DFT results

Compound; Space group; System; measured; Method; Result
orthorhombic Sm2Ir2Ga; Immm; (103) facet; -; r²SCAN; vacuum work function 3.20 eV
orthorhombic La3Ag4Si4; Immm; -; -; r²SCAN; ΔHf -0.55 eV atom⁻¹
orthorhombic CaSnN2; Pna2_1; -; CaSnN2 (R-3m): band gap 2.3 eV (UV-vis diffuse reflectance); HSE06; "calculated smallest direct gap 2.53 eV; calculated band gap with SOC 2.53 eV; ρ 4.72 g cm⁻³; energy relative to the most stable decomposition products -24 meV atom⁻¹"
rhombohedral Ba4O3; R-3m; -; -; r²SCAN+rVV10; "surface energy for the energetically favored orientation and termination 0.55 J m⁻²; work function of the most stable termination of the lowest-energy surface 3.52 eV"